Computed values

a Pourbaix diagram (r2SCAN+rVV10, with tabulated energies of ions and oxides) run on Cu4Mg4LiGe4 [P-43m, No. 215], pH: 7 finished: Pourbaix decomposition energy at pH 7 and 1.23 V = 4.29 eV per atom, fraction of atoms, not counting oxygen and hydrogen, that pass into solution or the gas phase at pH 7 and a potential of 1.23 V = 69 %, volume of O-bearing solid corrosion products normalized to the volume of material consumed (pH 7, 1.23 V) = 0.4
a Pourbaix diagram (r2SCAN+rVV10, with tabulated energies of ions and oxides) run on Sc2Ti5Ge2N10 [P-3m1], pH: 7 finished: Pourbaix decomposition energy at pH 7 and 1.23 V = 3.14 eV per atom, fraction of atoms, not counting oxygen and hydrogen, that pass into solution or the gas phase at pH 7 and a potential of 1.23 V = 63 %, volume of O-bearing solid corrosion products normalized to the volume of material consumed (pH 7, 1.23 V) = 1.2